Measurements on unstrained Cu2 Ge1 S3 (Cc) find a band gap of 1.59 eV (exciton photoluminescence). According to HSE06, Cu2 Ge1 S3 in Imm2, #44 ((001)-plane biaxial strain: +1.5%, cell clamped out of plane) (remark: doubtful) has a computed smallest direct gap of 0.600 eV.